Simulation summary

Crystal, Space group, System, Theory, Computed Eg [eV], measured
Sc4FeCo3, -, "(100) thin film, ~9 Å slab cut parallel to the {110} planes of the cubic parent structure", HSE06, 0.00, -
Ni4Al, -, "(001) thin film, approximately 7 Å thick", r²SCAN, 0.00, -
PbSnO3(11-20) surface, "R-3, no. 148", 10.9 Å thick, HSE06, 4.20, "bulk PbSnO3 (Fd-3m): band gap 2.8 eV (powder, UV-vis diffuse reflectance)"
N2S3Cl2, "P21, no. 4", -, HSE06+D3, 2.76, -
KBaSb, F-43m, -, MGGAC, 1.87, -
Pb3SeTe2, Immm, -, MGGAC, 1.07, -
Cd5SSe3Te(11-20) surface, "R3m, no. 160", 8.6 Å thick, HSE06, 2.16, -
CuZrP2(100) surface, "P4/nmm, no. 129", 3.6 Å thick, MS-B86bl, 0.00, -